At the DFT (LDA) level, CsPCl6 (#216) (remark: doubtful) shows a directional harmonic mean hole mass ⟨1/mh*⟩⁻¹ of 1.444 m₀. At the N12 level, Sr2Zn2As3 (#12) ((001) plane strained biaxially by -3.6%, remaining dimensions unchanged) shows an E_strain of 27.70 meV/atom and a mean biaxial stress (tension positive) of -5.510 GPa. According to r2SCAN+D3(BJ), VZrPt2S8 (#156) has a formation energy per atom of -0.95 eV per atom. At the DFT (r2SCAN) level, V2MoNi (P4/mmm) (at 6 GPa) shows a cell length a of 4.074 Å, a unit-cell parameter c of 3.080 Å, a density ρ of 8.333 g/cm³, an average nearest-neighbor distance of 2.554 Å, a shortest bond length from V to its first coordination sphere of 2.554 Å and a distance from vanadium to the furthest atom in its first coordination sphere of 3.080 Å. According to DFT-PBEsol, Ba2PdIn7 (#115) has a calculated band gap of 0.00 eV. At the HSEsol level, Mn2S3 (R-3c) shows a calculated band gap of 0.00 eV. At the DFT (r2SCAN) level, Ge2Sn9C5 (#160) shows a density ρ of 6.470 g/cm³, an average nearest-neighbor distance of 2.277 Å, a cell length a of 3.251 Å, a unit-cell parameter c of 107.1 Å and an avg. 1NN shell distance (Sn site) of 2.668 Å. At the MN15-L level, lonsdaleite Si ((11-20) biaxial strain, ε = -2.4%) (remark: doubtful: the gap is so narrow that the bands may be crossed or inverted) shows a calculated direct gap Eg,dir of 1.452 eV. When unstrained Si (phase not stated) is measured, the smallest direct gap is 3.4 eV (4.2 K, at Γ point). At the DD-RSH-CAM level, CuBS2 (P21) (-0.75% uniaxial strain along [001]) shows a calculated direct gap Eg,dir of 2.514 eV. Experiment gives unstrained CuBS2 (I-42d) a band gap of 3.61 eV (powder, UV-Vis diffuse reflectance). According to PET-OMat-S (machine-learned potential), Fe10AlGa5 (#71) has a formation energy per atom of -0.12 eV per atom. According to DFT (r2SCAN), CaSn2S3 (#164) has a formation energy per atom of -1.07 eV per atom. At the hybrid DFT (HSE06) level, MgZr4N5 (#87) shows a formation energy per atom of -1.72 eV per atom.